Calculated properties

We ran MACE-MPA-0 (machine-learned potential) on MgAl2NbO6 in R32 (remark: without LO-TO splitting) and found that its top optical phonon is 743 cm-1. When Ag1 Nb1 Ru2 in Fm3̄m is calculated with PET-MAD-S 1.6 (machine-learned potential) (remark: without LO-TO splitting), the top optical phonon is 212 cm-1. When ordered In₀.₅Al₀.₅N in P3m1 (+1% biaxial strain in the (0001) plane) is calculated with DFT (PBEsol) (remark: without LO-TO splitting), the top optical phonon is 697 cm-1. When fluorite-type NiSi₂ (+0.75% shear strain between [001] and [110]) is calculated with DFT (PBE) (remark: without LO-TO splitting), the top optical phonon is 316 cm-1. When wurtzite InSb (+2% biaxial strain in the (10-10) plane) is calculated with PET-MAD-S 1.6 (machine-learned potential) (remark: without LO-TO splitting), the top optical phonon is 172 cm-1. In experiments on unstrained InSb (zincblende, F-43m), the highest zone-centre phonon is 179.6 cm⁻¹ (300 K, polarized micro-Raman). When ordered CsBr₀.₅I₀.₅ in P4/mmm (-0.5% biaxial strain in the (001) plane) is calculated with DFT (PBE) (remark: without LO-TO splitting), the top optical phonon is 74 cm-1. We ran PET-OMAD-S (machine-learned potential) on VNbCN in P3m1 (remark: without LO-TO splitting) and found that its top optical phonon is 701 cm-1. We ran DFT (PBEsol) on fluorite CdF2 in Fm-3m (-1.5% uniaxial strain along [110]) (remark: without LO-TO splitting) and found that its top optical phonon is 308 cm-1. Experimentally, unstrained CdF2 (Fm-3m) has a highest zone-centre phonon of 315 cm⁻¹ (300 K, Raman scattering). When CuPt-ordered GaAlAs2 in R3m (at 0.5 GPa) is calculated with DFT (LDA) (remark: without LO-TO splitting), the top optical phonon is 369 cm-1. When In1 Sc1 Sn2 in Fm3̄m is calculated with PET-OMAD-S (machine-learned potential) (remark: without LO-TO splitting), the top optical phonon is 102 cm-1. We ran MACE-MPA-0 (machine-learned potential) on In1 Sn1 in P6₃/mmc (-1% biaxial strain in the (11-20) plane) (remark: without LO-TO splitting) and found that its top optical phonon is 118 cm-1. When Ge1 O6 S2 in P2₁/c is calculated with MACE-MPA-0 (machine-learned potential) (remark: without LO-TO splitting), the top optical phonon is 879 cm-1. When 3R-MoS2 in R3m (+1.5% biaxial strain in the (0001) plane) is calculated with DFT (LDA) (remark: without LO-TO splitting), the top optical phonon is 463 cm-1. In the lab, unstrained MoS2 (P63/mmc) shows a highest zone-centre phonon of 470 cm⁻¹ (300 K, infrared reflectivity). We ran GFN1-xTB (tight binding) on ordered In₀.₂₅Al₀.₇₅As in P4̄m2 (on the lattice of GaAl3As4) (remark: without LO-TO splitting) and found that its top optical phonon is 375 cm-1. We ran PET-OMat-S (machine-learned potential) on MgGeN2 in P3m1 (at 6 GPa) (remark: without LO-TO splitting) and found that its top optical phonon is 814 cm-1. We ran CHGNet 0.3.0 (machine-learned potential) on fluorite-type CoSi₂ (+2.4% uniaxial strain along [111], other dimensions held) (remark: without LO-TO splitting) and found that its top optical phonon is 247 cm-1. We ran DFT (r2SCAN) on Mg2 O4 Si1 in P3̄m1 (+2% uniaxial strain along [0001]) (remark: without LO-TO splitting) and found that its top optical phonon is 959 cm-1. In experiments on unstrained Mg2 O4 Si1 (Fd-3m), the highest zone-centre phonon is 834 cm⁻¹ (Raman). When Br1 Cs3 I2 in I4/mmm is calculated with DFT (PBEsol) (remark: without LO-TO splitting), the top optical phonon is 73 cm-1. When Al1 As3 Ga2 in Imm2 (+0.8% biaxial strain in the (001) plane) is calculated with DFT (PBEsol) (remark: without LO-TO splitting), the top optical phonon is 351 cm-1. When Al1 In2 Sb3 in I4̄m2 (+0.5% biaxial strain in the (001) plane) is calculated with DFT (r2SCAN) (remark: without LO-TO splitting), the top optical phonon is 307 cm-1. When wurtzite BeTe in P63mc is calculated with DFT (PBEsol) (remark: without LO-TO splitting), the top optical phonon is 511 cm-1. As measured, BeTe (F-43m) has a highest zone-centre phonon of 461 cm⁻¹ (film, Raman scattering). We ran DFT (PBE) on Li1 Na5 S6 in Amm2 (remark: without LO-TO splitting) and found that its top optical phonon is 453 cm-1. When O2 Sn1 Zn1 in P2₁/m is calculated with DFT (LDA) (remark: without LO-TO splitting), the top optical phonon is 596 cm-1. When N1 Zr1 in Fm3̄m (on the lattice of NbN) is calculated with DFT (PBEsol) (remark: without LO-TO splitting), the top optical phonon is 619 cm-1. We ran DFT (PBEsol) on Ag1 Al2 Co1 in P4/mmm (-3.6% biaxial strain in the (001) plane, other dimensions held) (remark: without LO-TO splitting) and found that its top optical phonon is 376 cm-1. When In2CO in P-6m2 is calculated with DFT (PBEsol) (remark: without LO-TO splitting), the top optical phonon is 456 cm-1. We ran PET-MAD-S 1.6 (machine-learned potential) on cubic AlSb (+1.6% uniaxial strain along [110]) (remark: without LO-TO splitting) and found that its top optical phonon is 305 cm-1. In experiments on unstrained AlSb (F-43m), the highest zone-centre phonon is 319 cm⁻¹ (infrared reststrahlen reflectivity). We ran DFT (PBE) on Li4H3O3Cl in P21/m (remark: without LO-TO splitting) and found that its top optical phonon is 3692 cm-1. When zinc-blende HgSe (+1.5% biaxial strain in the (001) plane) is calculated with DFT (r2SCAN) (remark: without LO-TO splitting), the top optical phonon is 116 cm-1. In the lab, unstrained HgSe (F-43m) shows a highest zone-centre phonon of 132 cm⁻¹ (far-infrared reflectivity). When ordered GeS₀.₇₅Se₀.₂₅ in Cmmm is calculated with PET-OMat-S (machine-learned potential) (remark: without LO-TO splitting), the top optical phonon is 208 cm-1. We ran DFT (LDA) on ordered Na₀.₅K₁.₅S in Fd3̄m (remark: without LO-TO splitting) and found that its top optical phonon is 214 cm-1. We ran DFT (PBE) on KLaTi2O6 in Amm2 (-2% uniaxial strain along [001]) (remark: without LO-TO splitting) and found that its top optical phonon is 700 cm-1.